Within PBEsol, rhombohedral MgSiCSe (space group No. 160) is found to have a formation energy per atom of 0.18 eV per atom.
Within PBE+D4, NaCl-type AgCl is found to have a formation energy per atom of -0.53 eV per atom. In the lab, it shows a formation enthalpy of -127 kJ/mol (298.15 K).
Within r2SCAN, trigonal Sr$_4$AlGa$_3$Si$_4$H$_4$ (space group No. 156) (remark: doubtful: it includes the strain energy of another functional's geometry) is found to have a formation energy per atom of -0.51 eV per atom.
tetragonal bismuth ruthenium titanium oxide Bi$_2$RuTiO$_6$ (space group No. 123) was studied in PBEsol, where its formation energy per atom equals -1.51 eV per atom.
Within PBE, monoclinic yttrium gallium aluminum nitride YGaAl$_6$N$_8$ (space group No. 12) (remark: doubtful: it includes the strain energy of another functional's geometry) is found to have a formation energy per atom of -1.14 eV per atom.
monoclinic niobium titanium oxide NbTi$_3$O$_8$ (space group No. 12) was studied in MACE-MPA-0 (machine-learned potential), where its formation energy per atom equals -3.04 eV per atom.
trigonal InAlPSb (space group No. 156) was studied in PET-OMat-S (machine-learned potential), where its formation energy per atom equals -0.21 eV per atom.
Within PET-MAD-S 1.6 (machine-learned potential), D03 Mg$_3$La is found to have a formation energy per atom of -0.13 eV per atom. In the lab, Mg3La (Fm-3m) shows a formation enthalpy of -53.6 kJ/mol.
Within PET-OMat-S (machine-learned potential), CeGa2 (space group P6/mmm) is found to have a formation energy per atom of -0.58 eV per atom. As measured, CeGa2 (P6/mmm) has a formation enthalpy of -213.3 kJ/mol (high-temperature direct synthesis calorimetry).
NaCuHgTe2 (space group P-4m2) was studied in PBE+D3(BJ) (remark: doubtful: it includes the strain energy of another functional's geometry), where its formation energy per atom equals -0.15 eV per atom.
Within PW91, monoclinic K$_2$SnBr$_6$ (remark: doubtful: it includes the strain energy of another functional's geometry) is found to have a formation energy per atom of -1.31 eV per atom. Experiment gives K2SnBr6 (P21/c) a formation enthalpy of -1214 kJ/mol (at 298 K, by solution calorimetry).
hexagonal intermetallic NiAgCu$_2$In$_2$ (space group No. 187) was studied in PBE, where its formation energy per atom equals 0.10 eV per atom.